First-principles data

Formula	Space group	System	Method	Result	observed
FeB	Pnma	-	GGA-PBEsol	cell parameter a 5.319 Å; cell length b 2.936 Å; length of lattice vector c 3.954 Å; volumetric mass density 7.171 g/cm^3; average nearest-neighbor distance 1.953 Å; shortest interatomic distance 1.790 Å	a = 5.501, b = 2.948, c = 4.06 Å (powder X-ray diffraction, on the paper's own axes), density 6.73 g/cm³ (orthorhombic)
strontium copper arsenide SrCu2As2	I4/mmm, #139	-	r²SCAN	cell parameter a 4.188 Å; length of lattice vector c 10.84 Å; volumetric mass density 6.370 g/cm^3; average nearest-neighbor distance 2.628 Å; shortest interatomic distance 2.466 Å	a = 4.272, c = 10.2 Å (ThCr2Si2-type tetragonal, 300 K, powder XRD)
HfZrTa2Se8	P2/m	As substituting for Se (next to 2 Hf and 1 Ta), 12.5% As	r²SCAN+D3(BJ)	cell parameter a 6.310 Å; cell length b 3.615 Å; length of lattice vector c 12.33 Å; average bond length at the dopant site (3 nearest neighbors) 2.607 Å; relative change in volume per atom -0.200 %	-
ordered Sn0.25Si0.25Ge0.5	R3m, #160	In-on-Sn substitution (In_Sn), site fraction 1/7	GGA-PBEsol	cell parameter a 4.098 Å; length of lattice vector c 20.43 Å; average bond length at the dopant site (4 nearest neighbors) 2.573 Å; relative change in volume per atom -0.328 %	-